Simulation summary

Ag2HN (#160) was studied in PBE, where its density of states N(E) averaged over approximately E_F ± 0.2 eV equals 0.198 states/eV per atom and its Fermi velocity averaged over the Fermi surface equals 2.056 10⁵ m/s.

A sheet of CrTe2 (+1.6% uniaxial strain along a shortest lattice vector) was studied in LDA, where its density of states N(E) averaged over approximately E_F ± 0.2 eV equals 0.635 states/eV per atom, its spin polarization around the Fermi energy equals 71.54 %, its max. atomic spin moment m_s equals 2.962 Bohr magnetons, its E_strain equals 1.454 meV per atom and its σ_2D (uniaxial, tensile positive) equals 0.738 N/m.

Within PBEsol, La2Cu2I (#187) is found to have a density of states N(E) averaged over approximately E_F ± 0.2 eV of 0.795 states/eV per atom.

Within PBEsol, Fe2SSe (#187) is found to have a density of states N(E) averaged over approximately E_F ± 0.2 eV of 1.021 states/eV per atom and a Fermi velocity averaged over the Fermi surface of 2.483 10⁵ m/s.

Within PBEsol, K2BiNbO6 (#6) (same cell size and shape as K2TaNbO6) (remark: doubtful) is found to have a density of states N(E) averaged over approximately E_F ± 0.2 eV of 0.056 states/eV per atom.

Within PBE+D3, Si2CGe (#115) is found to have a density of states N(E) averaged over approximately E_F ± 0.2 eV of 0.200 states/eV per atom.

Within r2SCAN, CoAgZn2 (#123) ((001) biaxial strain, ε = +0.5%) (remark: doubtful) is found to have a density of states N(E) averaged over approximately E_F ± 0.2 eV of 0.441 states/eV per atom.

MnLi (#221) (same cell size and shape as MnV) was studied in PBEsol, where its density of states N(E) averaged over approximately E_F ± 0.2 eV equals 0.947 states/eV per atom, its Fermi velocity averaged over the Fermi surface equals 2.726 10⁵ m/s, its spin polarization around the Fermi energy equals -56.88 % and its max. atomic spin moment m_s equals 3.207 Bohr magnetons.

NiCuAl2 (#99) was studied in r2SCAN, where its density of states N(E) averaged over approximately E_F ± 0.2 eV equals 0.305 states/eV per atom and its Fermi velocity averaged over the Fermi surface equals 6.780 10⁵ m/s.

ZrSi3C2Ge2 (#8) was studied in PBEsol, where its density of states N(E) averaged over approximately E_F ± 0.2 eV equals 0.134 states/eV per atom.

Within PBEsol, Mn2SSe (#156) (remark: not the ground state; doubtful) is found to have a density of states N(E) averaged over approximately E_F ± 0.2 eV of 0.424 states/eV per atom and a spin polarization around the Fermi energy of -40.01 %.

Cd5S4Te (#166) was studied in LAK, where its density of states N(E) averaged over approximately E_F ± 0.2 eV equals 0.102 states/eV per atom.

Within LDA, VReSTe3 (#156) (at a pressure of 2 GPa) is found to have a density of states N(E) averaged over approximately E_F ± 0.2 eV of 0.886 states/eV per atom.

Within PBE, MnP-type palladium monosilicide (under biaxial strain of +1.5% in the (001) plane, other dimensions fixed) is found to have a density of states N(E) averaged over approximately E_F ± 0.2 eV of 0.257 states/eV per atom, an E_strain of 6.603 meV per atom and a direction-averaged in-plane stress σ_ip (positive for tension) of 4.505 GPa.

Within PBE, Pd4GeSi (#12) (under biaxial strain of -3.6% in the (001) plane, other dimensions fixed) is found to have a density of states N(E) averaged over approximately E_F ± 0.2 eV of 0.307 states/eV per atom.

Within PBE, InGaBi2 (#156) is found to have a density of states N(E) averaged over approximately E_F ± 0.2 eV of 0.092 states/eV per atom.

Within PBEsol, NbMoCo4 (#216) ((001) biaxial strain, ε = -3.6%) is found to have a density of states N(E) averaged over approximately E_F ± 0.2 eV of 1.663 states/eV per atom, an E_strain of 43.83 meV per atom and a direction-averaged in-plane stress σ_ip (positive for tension) of -17.26 GPa.

copper(II) chloride (CuCl2) (#58) ((010) biaxial strain, ε = -1%) was studied in LDA, where its density of states N(E) averaged over approximately E_F ± 0.2 eV equals 0.959 states/eV per atom and its max. atomic spin moment m_s equals 0.000 Bohr magnetons. Experiment gives unstrained CuCl2 (monoclinic layered, C2/m) an ordered moment of 0.5 μB (for Cu, 2 K, neutron powder diffraction).

AuZn (Pm-3m) (on the lattice of MnZn) was studied in WC, where its density of states N(E) averaged over approximately E_F ± 0.2 eV equals 0.202 states/eV per atom and its Fermi velocity averaged over the Fermi surface equals 15.49 10⁵ m/s.

Within PBEsol, In3GaP4 (#121) is found to have a density of states N(E) averaged over approximately E_F ± 0.2 eV of 0.363 states/eV per atom.

SrBaRhO4 (#107) was studied in r2SCAN (remark: doubtful), where its density of states N(E) averaged over approximately E_F ± 0.2 eV equals 0.352 states/eV per atom, its spin polarization around the Fermi energy equals -82.70 % and its max. atomic spin moment m_s equals 0.676 Bohr magnetons.

Within r2SCAN, ScCoO3 (#194) (at a pressure of 3 GPa) is found to have a density of states N(E) averaged over approximately E_F ± 0.2 eV of 0.411 states/eV per atom, a spin polarization around the Fermi energy of -78.97 % and a max. atomic spin moment m_s of 1.666 Bohr magnetons.

Within PBEsol, SrBaOsO4 (#107) is found to have a density of states N(E) averaged over approximately E_F ± 0.2 eV of 0.417 states/eV per atom.

Within PBEsol, VTa3P4 (#25) (same cell size and shape as VMo3P4) is found to have a density of states N(E) averaged over approximately E_F ± 0.2 eV of 0.197 states/eV per atom.

Within PBE, MoPdGe (#189) ((10-10) biaxial strain, ε = +3%) is found to have a density of states N(E) averaged over approximately E_F ± 0.2 eV of 0.852 states/eV per atom, an E_strain of 19.94 meV per atom and a direction-averaged in-plane stress σ_ip (positive for tension) of 6.665 GPa.

A two-dimensional crystal of TaSnSe4 was studied in LDA, where its density of states N(E) averaged over approximately E_F ± 0.2 eV equals 0.417 states/eV per atom.

Within AM05, Mn2SbCl (#156) (remark: doubtful: the cell's symmetry or starting geometry may have kept it from a lower structure) is found to have a density of states N(E) averaged over approximately E_F ± 0.2 eV of 0.517 states/eV per atom, a Fermi velocity averaged over the Fermi surface of 2.633 10⁵ m/s, a spin polarization around the Fermi energy of -52.90 % and a max. atomic spin moment m_s of 4.289 Bohr magnetons.

A two-dimensional crystal of tin ditelluride (SnTe2) was studied in LDA (remark: doubtful), where its density of states N(E) averaged over approximately E_F ± 0.2 eV equals 0.522 states/eV per atom.

Within PBE, Cd2LiGe (#216) (at a pressure of 1.5 GPa) is found to have a density of states N(E) averaged over approximately E_F ± 0.2 eV of 0.423 states/eV per atom and a Fermi velocity averaged over the Fermi surface of 8.997 10⁵ m/s.

Within LDA, Hf2Zr2C3N (#160) is found to have a density of states N(E) averaged over approximately E_F ± 0.2 eV of 0.161 states/eV per atom.

Ag3In3SnSb (#6) ((010) biaxial strain, ε = -1.2%) was studied in LDA, where its density of states N(E) averaged over approximately E_F ± 0.2 eV equals 0.350 states/eV per atom, its E_strain equals 0.954 meV per atom and its direction-averaged in-plane stress σ_ip (positive for tension) equals -0.755 GPa.

Within LDA, Ru2FeSn (#225) ((001) biaxial strain, ε = +2.4%) is found to have a density of states N(E) averaged over approximately E_F ± 0.2 eV of 0.860 states/eV per atom, a Fermi velocity averaged over the Fermi surface of 2.893 10⁵ m/s, a spin polarization around the Fermi energy of 36.68 % and a max. atomic spin moment m_s of 2.972 Bohr magnetons. Measurements on unstrained Ru2FeSn (Fm-3m) find an ordered moment of 3.16 μB (for Fe, 15 K, neutron powder diffraction).